DFT (PBE) predicts that PbSnBa2O6 (space group Fm-3m) (-2% biaxial strain in the (001) plane) (remark: without LO-TO splitting) has a highest phonon wavenumber at q = 0 (without LO–TO splitting) of 710 cm^-1.

DFT (PBE) gives HfSi2O6 (space group C222) a theoretical band gap of 5.11 eV.

PBE+U gives Nb2ZnNi2O8 (space group C2/c) a net spin moment of 0.00 μB/atom.

DFT (PBEsol) predicts that ScYN2 (space group P4/mmm) has a mean atomic volume of 12.8 Å³/atom.

DFT (PBEsol) gives ordered Co2Si0.75Ge0.25 (space group Pm) (no spin) a mean atomic volume of 10.4 Å³/atom.

MACE-MPA-0 (machine-learned potential) gives Ge8Si7C (space group Cm) (at 6 GPa) a mean atomic volume of 19.1 Å³/atom.

revTPSS predicts that Ti2ScKO6 (space group P4/mmm) (remark: doubtful) has an average electron effective mass of 0.59 m₀.

DFT (PBEsol) predicts that ordered AlP0.5Sb0.5 (space group R3m) (+0.8% biaxial strain in the (0001) plane) has an ε_⊥ (normal to the (0001) plane) of -0.439 %.

DFT (PBEsol) gives YAgCs2Br6 (space group P4/mmm) (P4/mmm order with 67% unlike pairs) a density of 4.546 g/cc and a mean NN distance of 2.977 Å.

Measurements on Al2Lu (Fd-3m) find a Debye temperature of 269 K (MgCu2 type, from Bloch-Grüneisen fit to resistivity, Bloch-Grüneisen resistivity fit). PET-OMat-S (machine-learned potential) gives C15 Al2Lu a polycrystalline longitudinal sound velocity of 5.053 km/s, a shear sound speed (polycrystalline) of 3.114 km/s and an elastic-constant Debye temperature T_D of 380.5 K.

optB88-vdW predicts that MoCo (space group Pm-3m) (on the lattice of WMo) has an average DOS within approximately ±0.2 eV of the Fermi level of 1.421 states/eV per atom, a spin polarization around the Fermi energy of -6.15 % and a maximum local spin moment of 1.667 μ_B.

Experimentally, AlGaO3 (alloy, R-3c) has a band gap of 6.45 eV (film, XPS energy-loss onset). PBE0@PBE gives β-AlGaO3 (-1% biaxial strain in the (001) plane) a theoretical smallest valence-to-conduction band gap at the same k-point of 6.287 eV.

PET-OMat-S+D3(BJ) (machine-learned potential) predicts that B3P2As (space group Imm2) has an E_form of -0.31 eV/atom.

As measured, InGaP2 (alloy, F-43m) has a highest zone-centre phonon of 372 cm⁻¹ (infrared transmission). MACE-MPA-0 (machine-learned potential) gives InGaP2 (space group P3m1) (remark: without LO-TO splitting) a highest phonon wavenumber at q = 0 (without LO–TO splitting) of 352 cm^-1.

DFT (PBE) gives SnZr3 (space group Fm-3m) (+4.5% uniaxial strain along [111]) an average DOS within approximately ±0.2 eV of the Fermi level of 1.474 states/eV per atom, an average Fermi velocity of 2.143 10⁵ m/s, an E(ε) − E(0) of 15.03 meV atom⁻¹ and a uniaxial stress (+ tensile, − compressive) of 4.645 GPa.

DFT (PBE) predicts that Sr3SiSe (space group P3m1) (remark: without LO-TO splitting) has a highest phonon wavenumber at q = 0 (without LO–TO splitting) of 250 cm^-1.